Calculated properties

Compound; Space group; experiment; Method; Volume per atom [A^3/atom]
h-tungstic oxide; P6/mmm, hexagonal; volume = 14.99 Å³/atom (diffraction); PET-OMAD-S (machine-learned potential); 15.0